Calculated properties

## B1 zirconium nitride (0 0 1), 6.8 Å thick layer
GGA-PBEsol results
E_surf: 1.6 J m-2

## In6As5Sb (space group Cm), (010) surface, 19.6 Å film
RPBE+D3 results
valence band maximum below the vacuum level: 4.6 eV

## PdTeS (space group Pca21)
GGA-PBEsol results
theoretical density: 6.873 g/cm3
nearest-neighbor distance averaged over all atoms: 2.401 Å
unit-cell edge length a: 6.010 Å
b: 5.909 Å
c-axis lattice parameter: 7.240 Å
mean separation ⟨d⟩ between tellurium and its 3 closest neighbors: 2.560 Å

## In8Ga4PNSb10 (space group P3m1)
GGA-PBEsol results
volume per atom: 30 Å^3/atom

## HfZr2TiN4 (space group P4/mmm, tetragonal)
r²SCAN results
DOS near EF (about ±0.4 eV): 0.403 states/eV per atom

## GaAlN2 (space group P-4m2), (100) surface, 4.7 Å film
GGA-PBEsol results
valence band maximum below the vacuum level: 5.4 eV

## tungsten diselenide, Nb_W in a sheet, with 14.3% niobium
GGA-PBEsol results
E_vac − EF: 5.4 eV

## TiNiGe2 (space group Pmn2_1, orthorhombic)
GGA-PBEsol results
formation energy: -0.4 eV atom⁻¹

## CoNi3 (space group P6_3/mmc, hexagonal)
SevenNet-l3i5 (machine-learned potential) results
volume per atom: 11 Å^3/atom

## rhombohedral graphite (C) (space group R-3m), B substituting for C, 2% B
rev-vdW-DF2 results
unit-cell edge length a: 2.474 Å
c-axis lattice parameter: 9.960 Å
mean dopant–neighbour distance over the 3 closest atoms: 1.492 Å
atomic volume change ΔΩ/Ω0: 1.082 %

## MgCd2Te3 (space group P3m1, trigonal)
r²SCAN results
remark: doubtful: it includes the strain energy of another functional's geometry
formation energy: -0.7 eV atom⁻¹

## NiCuAl (space group P3m1, trigonal), Ni_Cu^{×}, 27-atom simulation cell
RPBE results
DOS near EF (about ±0.4 eV): 0.600 states/eV per atom

## ordered PdSe0.5S1.5 (space group Pc, monoclinic)
r²SCAN results
DOS near EF (about ±0.4 eV): 0.119 states/eV per atom

## SnGe2Te2Se (space group P1, triclinic)
SevenNet-l3i5 (machine-learned potential) results
volume per atom: 29 Å^3/atom

## ordered Si0.25Ge0.75 (space group P-4m2, tetragonal)
GFN1-xTB (tight binding) results
Hill shear modulus: 36.19 GPa
Hill Young's modulus EH: 93.09 GPa
mixing energy relative to Si and Ge in the Fd-3m structure: -34.94 meV atom⁻¹
polycrystalline Poisson's ratio ν (Hill average): 0.286
aggregate compressional wave velocity VP: 5.297 km/s
polycrystalline shear wave velocity: 2.900 km/s

## C15 ScAl2 (space group Fd-3m), Zr substituting for Sc, 1 in 8
PET-OMat-S (machine-learned potential) results
substitutional energy: -0.1 eV

## Nb2CN (10-10) (space group P-3m1, trigonal), 5.2 Å thick layer
LDA (VWN) results
remark: doubtful: it includes the strain energy of another functional's geometry
E_surf: 2.7 J m-2

## Ga2AlN2P (space group Cm)
MACE-MPA-0 (machine-learned potential) results
volume per atom: 14 Å^3/atom

## α-cristobalite silica, V_Si^{×}, 24-atom simulation cell
GGA-PBEsol results
average outward movement of the atoms coordinating the defect site: -0.211 Å
largest atomic shift in the host crystal: 0.562 Å

## β-silicon nitride (0001), 7.3 Å thick layer
HSE results
valence band maximum below the vacuum level: 6.6 eV

## Mo2SiGe, (100) film, about 10 Å thick, with W for the outermost Mo
r²SCAN results
calculated energy band gap: 0.0 eV

## niobium pentoxide, V_Nb^{×} (5-fold site) in a sheet, 28-atom simulation cell
r²SCAN results
total spin moment per cell: 3 μ_B
highest spin magnetic moment among all atomic sites: 0.749 μ_B

## B2 cesium bromide
WC results
calculated Eg (direct): 4.450 eV
lab value: band gap 7.3 eV

## B1 indium nitride (0 0 1), 4.7 Å thick layer
MACE-MPA-0 (machine-learned potential) results
E_surf: 0.7 J m-2